hybrid DFT (HSE06) run on monoclinic In₂Te₂BrCl [Pm, No. 6] finished: calculated electronic band gap = 2.15 eV
DFT (r2SCAN) run on cubic PaRh₃Be [Pm3̄m, No. 221] finished: calculated electronic band gap = 0.00 eV
hybrid DFT (HSE06) run on trigonal HgAs₂O₆ [P3̄1m, No. 162] finished: calculated electronic band gap = 2.60 eV
hybrid DFT (HSE06) run on monoclinic CrPSe₃ [C2/m, No. 12] finished: calculated electronic band gap = 0.00 eV
DFT (PBEsol) run on tetragonal TeO₂ [P4̄2₁m, No. 113] finished: calculated electronic band gap = 2.66 eV; vs lab value: TeO2 (P41212): optical gap = 3.5 eV
hybrid DFT (HSE06) run on trigonal Al₄Sb₂O₉ [P3̄, No. 147] finished: calculated electronic band gap = 4.30 eV
hybrid DFT (HSE06) run on orthorhombic LaLuO₃ [Pnma, No. 62] finished: calculated electronic band gap = 6.37 eV; vs lab value: optical gap = 5.6 eV (at an unstated temperature, on a single crystal)
hybrid DFT (HSE06) run on K6PdTe2 [Immm] finished: calculated electronic band gap = 1.73 eV
DD-r2SCANH with spin-orbit coupling run on rhombohedral Pb₃Te₂I₂ [R3̄m, No. 166] finished: calculated electronic band gap = 0.83 eV
DD-r2SCANH with spin-orbit coupling run on orthorhombic K₂AuNbO₄ [Amm2, No. 38] finished: calculated electronic band gap = 3.37 eV
DFT (PBE) run on Zr2TiN3 [I4/mmm] finished: calculated electronic band gap = 0.00 eV
hybrid DFT (HSE06) run on monoclinic Sr₄Zr₃(CN₂)₁₀ [Pc, No. 7] finished: calculated electronic band gap = 3.40 eV
DD-RSH-CAM with spin-orbit coupling run on KSbP2S6 [P21] finished: calculated electronic band gap = 3.51 eV; vs lab value: band gap = 2.9 eV (powder, 295 K, UV-vis diffuse reflectance)
hybrid DFT (HSE06) run on tetragonal CsBiOBr₂ [P4/mmm, No. 123] finished: calculated electronic band gap = 0.00 eV
hybrid DFT (HSE06) run on monoclinic Cs₄CdP₂ [C2/m, No. 12] finished: calculated electronic band gap = 1.07 eV
hybrid DFT (HSE06) run on monoclinic RbCuPdSe₅ [P2₁/m, No. 11] finished: calculated electronic band gap = 1.77 eV
hybrid DFT (HSE06) run on cubic CsSrGaH₆ [F4̄3m, No. 216] finished: calculated electronic band gap = 2.74 eV
hybrid DFT (HSE06) run on Rb2NiF6 [Fm-3m] finished: calculated electronic band gap = 4.66 eV
hybrid DFT (HSE06) run on hexagonal La(OH)₃ finished: calculated electronic band gap = 5.37 eV
DFT (r2SCAN) run on monoclinic Sr₂BiNbO₆ [P2₁/c, No. 14] finished: calculated electronic band gap = 2.33 eV
hybrid DFT (HSE06) run on orthorhombic ICl [Cmcm, No. 63] finished: calculated electronic band gap = 2.36 eV
hybrid DFT (HSE06) run on tetragonal Sr₄As₂O [I4/mmm, No. 139] finished: calculated electronic band gap = 1.83 eV
hybrid DFT (HSE06) run on rhombohedral NaAgTa₂O₆ [R3, No. 146] finished: calculated electronic band gap = 3.67 eV
DFT (r2SCAN) run on NaLiAuIn [F-43m] finished: calculated electronic band gap = 0.00 eV
DFT (r2SCAN) run on orthorhombic NbWCN [Pmm2, No. 25] finished: calculated electronic band gap = 0.00 eV
hybrid DFT (HSE06) run on defect chalcopyrite CdIn₂Te₄ finished: calculated electronic band gap = 1.52 eV; vs lab value: band gap = 1.15 eV (293 K, indirect, unpolarized, optical absorption)
GW (G0W0@r2SCAN) run on hexagonal CsNaAc₂O₄ [P6₃/mmc, No. 194] finished: calculated electronic band gap = 5.10 eV
hybrid DFT (HSE06) run on triclinic NbS₂Br₂ [P1̄, No. 2] finished: calculated electronic band gap = 2.43 eV
DD-r2SCANH with spin-orbit coupling run on Hg2(CN2)Cl2 [P21/c] finished: calculated electronic band gap = 3.94 eV
DFT (r2SCAN) run on cubic LiScAl₂ [F4̄3m, No. 216] finished: calculated electronic band gap = 0.00 eV
DFT (r2SCAN) run on monoclinic ZnAu₂O₄ [P2₁/c, No. 14] finished: calculated electronic band gap = 1.28 eV
DFT (r2SCAN) run on LuPt2Te6 [P-3m1] finished: calculated electronic band gap = 0.00 eV